Calculated properties

Task: estimate the r2SCAN meta-GGA result for Ag3F8 (silver fluoride) (P2_1/c, no. 14).
Answer: decomposition energy per F2 released 1.34 eV per molecule

Task: estimate the r2SCAN meta-GGA result for tetragonal Mn2B (I4/mcm).
Answer: average volume per atom 9.2 Å^3/atom
In the lab, it shows a volume of 9.29 Å³/atom (diffraction).

Q: What does r2SCAN meta-GGA give for Cd3MnFe4Ga4S16 (P1, no. 1)?
A: The modulus of elasticity in shear is 20 GPa and the Young's modulus (Y) is 51 GPa.

Task: estimate the r2SCAN+rVV10 result for CrSiTeO7 (P-1, no. 2).
Answer: average volume per atom 11.1 Å^3/atom

Q: What does r2SCAN+rVV10 give for HgNb2O6 (mercury niobium oxide) (Pbcn, no. 60)?
A: The average volume per atom is 12.6 Å^3/atom.

Task: estimate the r2SCAN meta-GGA result for Tl2BaTe2O8 (R-3m, no. 166).
Answer: ΔEf -1.34 eV atom⁻¹

Task: estimate the r2SCAN meta-GGA result for Zn2ZrO4 (Pca21).
Answer: calculated smallest direct gap 1.83 eV

Task: estimate the r2SCAN meta-GGA result for NaRhF4 (sodium rhodium fluoride) (Pnna, no. 52).
Answer: ΔEf -2.20 eV atom⁻¹